Simulation summary

At the PET-OMat-S (machine-learned potential) level, CsNpAgS₃ (space group Cmcm) (biaxially strained by +2.4% in the (001) plane) shows a mean atomic volume of 29.4 Å^3/atom. In experiments on unstrained CsNpAgS3 (Cmcm), the volume is 26.86 Å³/atom (100 K, diffraction).

At the optB88-vdW level, La₅AuS₈ (space group I-4) shows a mean atomic volume of 24.0 Å^3/atom.

At the DFT (PBEsol) level, Pb₇S₅Se₂ (space group R-3m) shows a mean atomic volume of 26.4 Å^3/atom.

At the DFT (LDA) level, AgSc₄AlSe₈ (space group P-42m) (uniaxial ε_[100] = +2.4%, ε⊥ = 0) shows a calculated smallest direct gap of 1.641 eV.

According to DFT (r2SCAN), hcp Cu (space group P6₃/mmc) (biaxially strained by +4.5% in the (0001) plane) has a lowest optical-branch frequency at the BZ center (negative for an imaginary mode) of 126.5 cm^-1.

According to PBEsol+D3(BJ), AsOF (space group P21) (+0.5% biaxial strain in the (010) plane) has a harmonic average of the effective mass of holes over crystal directions of 1.869 m0.

According to DFT (PBEsol), NaVN₂ (space group Fd-3m) (remark: doubtful) has a harmonic average of the effective mass of holes over crystal directions of 0.270 m0, an aggregate shear-wave velocity VS of 2.643 km s⁻¹ and a Debye characteristic temperature from elastic data of 347.4 K.

According to PET-OMAD-S (machine-learned potential), WTi₂Si₂C₅ (space group R3m) (at 2.5 GPa) has a mean atomic volume of 11.7 Å^3/atom.

According to MS-B86bl, MgZrPdCd (space group F-43m) has a mean atomic volume of 18.9 Å^3/atom.

At the r2SCAN+D3(BJ) level, In₃GaSe₄ (space group R3m) shows an electron band mass of 0.12 m0.

At the hybrid DFT (HSE06) level, Pb₅Ge₆C (space group Pm) (using the Sn₅Ge₆C cell parameters) shows a density of states N(E) averaged over approximately EF ± 0.4 eV of 0.270 states/eV per atom.

According to hybrid DFT (HSE06), cristobalite-type GeO₂ (space group P4₁2₁2) (under biaxial strain of +2.4% in the (100) plane, other dimensions fixed) has a calculated smallest direct gap of 5.522 eV, a harmonic average of the effective mass of holes over crystal directions of 2.816 m0, an energy difference ΔE with respect to the unstrained lattice of 2.325 meV per atom and a ⟨σ∥⟩ (tension positive) of 1.134 GPa. When unstrained GeO2 (rutile, P42/mnm) is measured, the band gap is 4.68 eV.